{"formula": "NiAs-type molybdenum mononitride", "experiment": "MoN (phase not stated): formation enthalpy = -17 kcal/mol, or -0.369 eV/atom", "xc": "DFT (PBE)", "formation energy [eV per atom]": -0.39}
{"formula": "MgAg2GeTe4", "sg": "No. 82", "xc": "PET-MAD-S 1.6 (machine-learned potential)", "volume [Å³ per atom]": 31.9}
{"formula": "Ba2IrO4", "sg": "No. 139", "xc": "r2SCAN meta-GGA", "density of states within about 0.2 eV of the Fermi energy [states/eV per atom]": 0.512}
{"formula": "VCoSi", "sg": "No. 216", "xc": "DFT (PBEsol)", "remark": "doubtful: it includes the strain energy of another functional's geometry", "formation energy [eV per atom]": -0.60}
{"formula": "wurtzite gallium arsenide", "sg": "No. 186", "case": "biaxially strained by -2.4% in the (0001) plane", "experiment": "unstrained GaAs (F-43m): volume = 22.59 Å³/atom (diffraction)", "xc": "GFN1-xTB (tight binding)", "volume [Å³ per atom]": 23.2}
{"formula": "MoPt", "sg": "P-6m2", "case": "-3% biaxial strain in the (0001) plane", "xc": "DFT (PBEsol)", "volume [Å³ per atom]": 14.4}
{"formula": "cubic potassium bismuthide", "experiment": "K3Bi (Na3Bi type, P63/mmc): formation enthalpy = -54.1 kcal/mol, or -0.587 eV/atom (298 K)", "xc": "SevenNet-0 (machine-learned potential)", "formation energy [eV per atom]": -0.35}
{"formula": "BaScInSi2", "sg": "Cmmm", "xc": "DFT (PBE)", "maximum first-shell Sc–neighbour separation r_max [Å]": 2.874}
{"formula": "VSnSe2S2", "sg": "No. 156", "case": "[1-100] axis strained uniaxially by -3%", "xc": "PBE+D3(BJ)", "density of states within about 0.2 eV of the Fermi energy [states/eV per atom]": 0.327, "spin polarisation near the Fermi level [%]": 73.63, "maximum spin magnetic moment on a single atom [μ_B]": 1.163, "ΔE vs. the undeformed cell [meV per atom]": 5.701, "σ_uniaxial (tensile > 0) [GPa]": -2.869}
{"formula": "TaMoCo6", "sg": "No. 123", "case": "biaxially strained by +3% in the (001) plane", "xc": "DFT (PBE)", "density of states within about 0.2 eV of the Fermi energy [states/eV per atom]": 0.778, "spin polarisation near the Fermi level [%]": -30.26, "maximum spin magnetic moment on a single atom [μ_B]": 0.664, "ΔE vs. the undeformed cell [meV per atom]": 20.88, "mean in-plane stress σ_∥ (positive = tensile) [GPa]": 9.050}
{"formula": "Pb2ZrSnO6", "sg": "No. 160", "xc": "DFT (PBE)", "conduction-band effective mass [m0]": 0.34}
{"formula": "K2TaSbO6", "sg": "No. 225", "xc": "SevenNet-0 (machine-learned potential)", "bulk elastic modulus [GPa]": 151}
{"formula": "RuNiPd", "sg": "No. 42", "xc": "DFT (PBE)", "crystallographic density D_x [g/cc]": 10.73, "nearest-neighbor distance averaged over all atoms [Å]": 2.531, "lattice constant a [Å]": 2.725, "lattice parameter b [Å]": 4.509, "lattice constant c [Å]": 13.41, "average of the 14 shortest interatomic distances from the Pd site [Å]": 2.830}
{"formula": "CdZnSe2", "sg": "No. 156", "xc": "vdW-DF-cx", "G_VRH [GPa]": 17.58, "modulus of elasticity (Hill average) [GPa]": 47.78, "C11 [GPa]": 78.64, "C12 [GPa]": 45.23, "C13 [GPa]": 40.91}
{"formula": "Zr3Te4", "sg": "No. 166", "xc": "rev-vdW-DF2", "crystallographic density D_x [g/cc]": 6.613, "nearest-neighbor distance averaged over all atoms [Å]": 2.867, "lattice constant a [Å]": 3.803, "lattice constant c [Å]": 47.16, "average of the 6 shortest interatomic distances from the Zr site [Å]": 2.976}
{"formula": "rutile vanadium dioxide", "sg": "No. 136", "case": "biaxially strained by +1% in the (001) plane", "xc": "r2SCAN meta-GGA", "remark": "doubtful", "density of states within about 0.2 eV of the Fermi energy [states/eV per atom]": 0.815, "ΔE vs. the undeformed cell [meV per atom]": 2.320, "mean in-plane stress σ_∥ (positive = tensile) [GPa]": 4.354}
{"formula": "AlIn2GaO6", "sg": "No. 146", "xc": "SevenNet-0 (machine-learned potential)", "remark": "without LO-TO splitting", "maximum zone-center phonon frequency (no LO-TO splitting) [cm^-1]": 622}
{"formula": "TiAgAl2", "sg": "No. 123", "case": "pressure: 1.5 GPa", "xc": "DFT (PBE)", "lowest ω_opt(Γ) (< 0 if imaginary) [cm^-1]": 146.3}
{"formula": "PtPdNi2Ge4", "sg": "No. 6", "xc": "DFT (PBEsol)", "average of the 6 shortest interatomic distances from the Pt site [Å]": 2.515}
{"formula": "TiGaAl", "sg": "No. 109", "case": "[001] axis strained uniaxially by +3%", "xc": "DFT (PBEsol)", "strain averaged over the two transverse directions [%]": -0.588}
{"formula": "GaAlN2", "sg": "P3m1", "case": "-0.8% biaxial strain in the (0001) plane", "xc": "r2SCAN meta-GGA", "calculated band-gap energy [eV]": 3.42}
{"formula": "AgP2BiSe6", "case": "atomically thin sheet, biaxial in-plane strain ε = +3%", "xc": "PET-MAD-S 1.6 (machine-learned potential)", "ΔE vs. the undeformed cell [meV per atom]": 10.97, "mean in-plane 2D stress (positive = tensile) [N/m]": 1.443}
{"formula": "Hf2Si2SeS", "sg": "No. 99", "case": "[001] axis strained uniaxially by +1.5%", "xc": "MACE-MPA-0 (machine-learned potential)", "volume [Å³ per atom]": 17.5}
{"formula": "Ti5NiBSi2", "sg": "No. 38", "case": "biaxially strained by -1% in the (001) plane", "xc": "DFT (PBEsol)", "volume [Å³ per atom]": 13.3}